First-principles data

| Crystal | Symmetry | System | Functional | Remark | Result | lab value |
|---|---|---|---|---|---|---|
| CoIn | Pm-3m | - | HSE06 hybrid DFT | - | net magnetic moment μ 0.87 μB per atom | - |
| LiZrPtGa | F-43m | - | HSE06 hybrid DFT | - | calculated band gap E$_g$ 1.81 eV | - |
| Cu$_2$ZrSe$_3$ | C2/m | - | SG4 | - | calculated band gap E$_g$ 0.21 eV | - |
| HfFeNiSi$_2$ | I$\bar{4}$m2 | - | MS-B86bl | - | mean atomic volume 13.3 Å3/atom | - |
| Mg4CdSe5 | R3m | - | PBE0+SOC | - | calculated band gap E$_g$ 3.17 eV | - |
| Lu$_2$Si$_2$O$_7$ | C2/m | at 8 GPa | HSE06 hybrid DFT | - | calculated minimum vertical band gap 6.669 eV | Lu2Si2O7 (C2/m) at ambient pressure: optical gap = 7.15 eV (10 K, exciton peak in synchrotron VUV luminescence excitation) |
| Cd$_2$HgZn$_3$S$_6$ | P3m1 | +1% biaxial strain in the (10-10) plane | r2SCAN meta-GGA | - | minimum optical phonon frequency ω$_{min}$ at the Γ point (imaginary modes negative) 23.42 cm⁻¹ | - |
| Sc$_3$SnTe$_2$ | Immm | - | rev-vdW-DF2 | without LO-TO splitting | highest phonon wavenumber at q = 0 (without LO–TO splitting) 214 cm⁻¹ | - |
| ZnSeF | C2 | - | GGA-PBEsol | - | average electronic part of the relative permittivity 4.654; long-wavelength index of refraction (isotropic average) 2.157 | - |
| TiPt$_2$S$_3$Se$_3$ | P3m1 | on the lattice of HfPt2S3Se3 | rVV10 | - | minimum optical phonon frequency ω$_{min}$ at the Γ point (imaginary modes negative) 24.06 cm⁻¹ | - |
| Lu4O | Pm-3m | - | GGA-PBEsol | - | bulk modulus B$_0$ 74 GPa | - |
| CrCoPt$_2$ | P4/mmm | - | r²SCAN+SOC | - | net magnetic moment μ 1.32 μB per atom | - |
| TiAu$_5$ | Cmmm | at 10 GPa | EAM (force field) | - | mean atomic volume 16.3 Å3/atom | - |
| ordered Si$_{0.5}$Ge$_{0.5}$O$_2$ | Cm | - | DFT-LDA | - | calculated band gap E$_g$ 4.59 eV | - |
| Ge3Si2C | I-4m2 | at 2.5 GPa | N12-SX | doubtful | calculated minimum vertical band gap 0.307 eV | - |
| Sr$_2$Ag$_3$In | Cm | - | GGA-PBEsol | - | bulk modulus B$_0$ 48 GPa | - |